{"formula": "Al₃B₃Sb₄As₂", "sg": "P3m1, #156", "case": "-2.4% biaxial (0001) strain at constant perpendicular cell length", "xc": "r2SCAN meta-GGA", "average nearest-neighbor distance [Å]": 2.316, "minimum first-shell coordination distance d_min of Al [Å]": 2.388, "longest Al–neighbour distance in the first coordination sphere [Å]": 2.642}
{"formula": "Te", "sg": "P3121", "xc": "HSE06 hybrid DFT", "mean atomic volume [Å3/atom]": 36.3, "experiment": "volume 34.00 Å³/atom (diffraction)"}
{"formula": "C15 CaPt2", "sg": "Fd-3m", "case": "on the lattice of CaRh2", "xc": "r2SCAN meta-GGA", "average nearest-neighbor distance [Å]": 2.809, "average distance from the Pt site to its 6 nearest neighbors [Å]": 2.656}
{"formula": "CoTiCl₆", "sg": "R-3, #148", "xc": "HSE06 hybrid DFT", "formation energy per atom [eV/atom]": -1.49}
{"formula": "Sr₂CuGe", "sg": "R3m, #160", "xc": "r2SCAN meta-GGA", "calculated band-gap energy [eV]": 0.00}
{"formula": "Ga₆PAs₂Sb₃", "sg": "P1, #1", "xc": "r²SCAN+rVV10", "remark": "doubtful: it includes the strain energy of another functional's geometry", "formation energy per atom [eV/atom]": -0.28}
{"formula": "PbCu2O3", "sg": "Pmmn", "xc": "DFT (PBEsol)", "formation energy per atom [eV/atom]": -0.71}
{"formula": "Hf₃ScP₄", "sg": "P3m1, #156", "xc": "PET-OMAD-S (machine-learned potential)", "formation energy per atom [eV/atom]": -1.41}